We ran MS2 on AlB2-type WB₂ and found that its cell volume per atom is 8.7 Å³ per atom. In experiments on it, the volume is 8.03 Å³/atom (diffraction).
When trigonal GeSiCSn (P3m1) is calculated with PET-MAD-S 1.6 (machine-learned potential), the formation energy per atom is 0.48 eV per atom.
We ran r2SCAN+rVV10 on rhombohedral ordered Mg₀.₅Cd₀.₅Te (R3m) and found that its formation energy per atom is -0.77 eV per atom.
When rock-salt SrO (at 5 GPa) is calculated with DFT-PBE, the cell volume per atom is 16.7 Å³ per atom. When SrO (Fm-3m) at ambient pressure is measured, the volume is 17.19 Å³/atom (298 K, diffraction).